dhcp Al, ε$_{biax}$ = +3% in the (0001) plane | PBE | density of states within about 0.2 eV of the Fermi energy: 0.428 states/eV per atom | Fermi velocity averaged over the Fermi surface: 12.68 10⁵ m/s | strain energy: 12.70 meV per atom | average in-plane stress (tensile positive): 2.879 GPa
HfVNb2N4 in Pmm2 | optB88-vdW | density of states within about 0.2 eV of the Fermi energy: 0.443 states/eV per atom
SnSeTe in P63mc | rev-vdW-DF2 | density of states within about 0.2 eV of the Fermi energy: 0.617 states/eV per atom
Ru, ε$_{biax}$ = +2.25% in the (0001) plane | rSCAN | density of states within about 0.2 eV of the Fermi energy: 0.780 states/eV per atom | Fermi velocity averaged over the Fermi surface: 6.847 10⁵ m/s
ZrTiSi$_4$ in F222, -1.2% axial strain in the [100] direction | PBE | density of states within about 0.2 eV of the Fermi energy: 0.358 states/eV per atom | strain energy: 2.014 meV per atom | uniaxial stress (+ tensile, − compressive): -3.349 GPa
CrB-type HfAl, 10 GPa | r2SCAN | density of states within about 0.2 eV of the Fermi energy: 0.471 states/eV per atom | Fermi velocity averaged over the Fermi surface: 5.461 10⁵ m/s | m.p.: 2091 K [experiment: HfAl (Cmcm) at ambient pressure: melting point = 2073 K (congruent melting point from the assessed Al-Hf phase diagram)]
GdY in R-3m | PBE (remark: not the ground state) | density of states within about 0.2 eV of the Fermi energy: 1.817 states/eV per atom | Fermi velocity averaged over the Fermi surface: 2.528 10⁵ m/s | DOS spin polarization near E$_F$: -19.60 % | maximum local spin moment: 6.899 μ_B
Lu$_4$IrAuAg$_2$ in R-3m, -2.4% axial strain in the [0001] direction | LDA | density of states within about 0.2 eV of the Fermi energy: 0.565 states/eV per atom
Cu$_2$BiSb in P-6m2, ε$_{biax}$ = -3% in the (0001) plane | revPBE | density of states within about 0.2 eV of the Fermi energy: 0.410 states/eV per atom | Fermi velocity averaged over the Fermi surface: 8.305 10⁵ m/s
IrRhPt6 in P-6m2, -3.6% biaxial strain in the (0001) plane, other dimensions held | PBE | density of states within about 0.2 eV of the Fermi energy: 1.548 states/eV per atom
T′-La2PdO4 in I4/mmm | r2SCAN (remark: doubtful) | density of states within about 0.2 eV of the Fermi energy: 0.257 states/eV per atom
TaNbCN in P4/mmm, ε$_{biax}$ = -1.2% in the (100) plane | LAK | density of states within about 0.2 eV of the Fermi energy: 0.383 states/eV per atom | Fermi velocity averaged over the Fermi surface: 8.868 10⁵ m/s
hcp Ti, +1.5% axial strain in the [11-20] direction | r2SCAN | density of states within about 0.2 eV of the Fermi energy: 0.884 states/eV per atom | Fermi velocity averaged over the Fermi surface: 3.228 10⁵ m/s
Ge$_3$Sn$_3$C$_2$ in R3m | revPBE | density of states within about 0.2 eV of the Fermi energy: 0.215 states/eV per atom
ZrN in P63/mmc, +3% biaxial strain in the (0001) plane | LDA | density of states within about 0.2 eV of the Fermi energy: 0.238 states/eV per atom | strain energy: 39.18 meV per atom | average in-plane stress (tensile positive): 17.45 GPa
Ta in Im-3m | WC | density of states within about 0.2 eV of the Fermi energy: 1.315 states/eV per atom | Fermi velocity averaged over the Fermi surface: 6.122 10⁵ m/s | Hill shear modulus: 70.33 GPa | isotropic Young's modulus in the Voigt–Reuss–Hill (VRH) scheme: 189.7 GPa | c$_{11}$: 288.2 GPa | c$_{12}$: 169.3 GPa [experiment: shear modulus = 68.6 GPa (bcc), Young's modulus = 186 GPa (wire), C11 = 266.04 GPa (bcc, single crystal, 298 K, adiabatic), C12 = 161 GPa (single crystal, 300 K)]